At the HSE06 level, ZrWS<sub>3</sub>Se (space group Pm, No. 6) (+4.5% [001] uniaxial strain, lateral dimensions fixed) shows a theoretical band gap of 0.00 eV.

According to GLLB-SC, cassiterite (tin dioxide) (ε<sub>biax</sub> = -0.75% in the (100) plane) has a reciprocal of the direction-averaged inverse hole effective mass of 1.707 m_0.

At the LDA (VWN) level, CrFe<sub>2</sub>Ni<sub>5</sub> (space group I4/mmm, No. 139) (ε<sub>biax</sub> = -3% in the (001) plane) (remark: doubtful) shows a net magnetization of 0.61 Bohr magnetons per atom.

According to PBEsol, Ru<sub>6</sub>In<sub>5</sub>Sn (space group Cmmm, No. 65) (ε<sub>biax</sub> = +2% in the (001) plane) has a theoretical band gap of 0.00 eV.

At the HSE06 level, BSiAsN<sub>4</sub> (space group R3, No. 146) shows a theoretical minimum vertical band gap of 5.738 eV.

At the r2SCAN level, AgCuHgSnSe<sub>4</sub> (space group Aem2, No. 39) shows a theoretical density of 6.284 g/cm³, a mean nearest-neighbour (NN) spacing of 2.507 angstrom, a lattice parameter along the a axis of 8.318 angstrom, a b-axis length of 8.322 angstrom and a c-axis lattice parameter of 12.32 angstrom.

At the PBEsol level, Eu2PBr (space group R-3m) (+1% uniaxial strain along [11-20]) shows an atomic volume of 26.6 Å3/atom. Experiment gives unstrained Eu2PBr (R-3m) a volume of 30.39 Å³/atom (diffraction).

According to MGGAC, Ti<sub>2</sub>TaC (space group P6<sub>3</sub>/mmc, No. 194) (external pressure of 5 GPa) has an average DOS within approximately ±0.2 eV of the Fermi level of 0.790 states/eV per atom.